Calculated properties

When InAlS$_2$Se (Cmc2$_1$, orthorhombic) is calculated with rev-vdW-DF2 (remark: without LO-TO splitting), the highest optical phonon frequency at Γ is 463 cm⁻¹.
When Tl$_3$SeO$_4$F (I4/mcm, tetragonal) is calculated with vdW-DF, the calculated min. direct gap is 3.074 eV.
When B$_2$F$_3$I$_3$ (P$\bar{6}$, hexagonal) (under 1 GPa pressure) is calculated with r2SCAN+D3(BJ), the volume per atom is 25.5 A^3/atom.
We ran HISS on VW$_3$S$_7$Te (P3m1, trigonal) and found that its calculated E$_{gap}$ is 0.00 eV.
When In$_5$Ga$_3$Te$_4$Se$_4$ (P3m1, trigonal) (biaxial ε$_∥$ = -1%, (0001) plane) is calculated with HSE06+D3, the calculated E$_{gap}$ is 0.91 eV.
When ZrHf3Se8 (R-3m) is calculated with r2SCAN+rVV10, the calculated E$_{gap}$ is 0.64 eV.
We ran r2SCAN on caesium diuranate (C2/m, monoclinic) (remark: without LO-TO splitting) and found that its highest optical phonon frequency at Γ is 772 cm⁻¹.
When CrCoPt$_6$ (P4mm, tetragonal) (biaxial ε$_∥$ = -1%, (001) plane) is calculated with r2SCAN+rVV10, the magnetic moment per atom is 0.00 μB per atom.
When Y$_2$TaCo$_2$ (Immm, orthorhombic) (biaxial ε$_∥$ = -1.5%, (001) plane) is calculated with r2SCAN, the unit cell dimension a is 3.754 angstrom, the cell parameter along the b axis is 5.402 angstrom, the c-axis lattice parameter is 9.312 angstrom, the density is 8.382 g/cm^3, the mean nearest-neighbour distance is 2.563 angstrom and the min. Ta–1NN distance is 2.443 angstrom.
When Hg$_2$Zn$_2$S$_3$Se (R3m, rhombohedral) is calculated with PET-MAD-S 1.6+D3(BJ) (machine-learned potential), the frequency of the lowest Γ-point optical mode (negative values denote imaginary frequencies) is 20.94 cm⁻¹.
Experiment gives AuAgF6 (R-3) a = 5.284, c = 15.045 Å (299 K, synchrotron powder XRD). When AuAgF$_6$ (R$\bar{3}$, rhombohedral) is calculated with r2SCAN, the unit cell dimension a is 5.458 angstrom, the c-axis lattice parameter is 14.84 angstrom, the density is 5.450 g/cm^3 and the mean nearest-neighbour distance is 1.998 angstrom.
When Ta$_7$Pd$_6$ (R$\bar{3}$m, rhombohedral) is calculated with r2SCAN, the D(E) averaged from about 0.4 eV below to about 0.4 eV above E$_F$ is 0.827 states/eV per atom.